Calculated properties

Crystal & Space group & Case & Theory & Remark & Result & measured \\
\hline
pyrite-type MgSe2 & Pa-3 & - & r2SCAN & - & volume 23 Å^3/atom & - \\
rhombohedral MgTiN$_{2}$ & R$\bar{3}$m & biaxially strained by +3% in the (0001) plane & revM06 & - & theoretical minimum direct band gap 4.306 eV & - \\
tetragonal Zn$_{5}$Al$_{2}$S$_{8}$ & I$\bar{4}$m2 & - & r2SCAN & - & crystal density 3.519 g/cm^3; average distance from each atom to its closest neighbor 2.280 Å; length of lattice vector a 7.561 Å; c-axis length 10.52 Å; Al-site bond length averaged over the 4 nearest neighbours 2.276 Å & - \\
orthorhombic Ca$_{2}$SnO$_{4}$ & Cmce & - & PBE0 & - & theoretical electronic band gap 5.5 eV & Ca2SnO4 (Pbam): band gap = 5.05 eV \\
rhombohedral NiO & R$\bar{3}$m & -3% [1$\bar{1}$00] uniaxial strain, lateral dimensions fixed & r2SCAN & - & theoretical electronic band gap 2.4 eV & unstrained NiO (R-3m): band gap = 4.0 eV (powder, O K-edge x-ray emission and absorption) \\
orthorhombic Ba$_{2}$ZnO$_{3}$ & Immm & - & r2SCAN & - & theoretical minimum direct band gap 2.725 eV & - \\
cubic Ca$_{3}$GeO$_{5}$ & P$\bar{4}$3m & - & r2SCAN & - & CBM effective mass 0.43 m₀ & - \\
cubic NaCdIrH$_{6}$ & F$\bar{4}$3m & - & LDA & - & average high-frequency dielectric constant 5.311; direction-averaged n(0) 2.305; double refraction (n$_{e}$ − n$_{o}$) 0.000 & - \\
rhombohedral Zn$_{2}$TiGeO$_{6}$ & R3 & - & LDA & - & theoretical electronic band gap 2.6 eV & - \\
orthorhombic Rb$_{3}$InI$_{4}$ & Cmmm & - & WC & - & theoretical electronic band gap 2.9 eV & - \\
orthorhombic Cu$_{2}$GeS$_{3}$ & Imm2 & - & HSEsol & doubtful & theoretical minimum direct band gap 0.773 eV & Cu2GeS3 (Cc): band gap = 1.59 eV (exciton photoluminescence) \\
tetragonal MgZrZn$_{2}$ & P4/mmm & - & PET-MAD-S 1.6 (machine-learned potential) & - & bulk modulus 75 GPa & - \\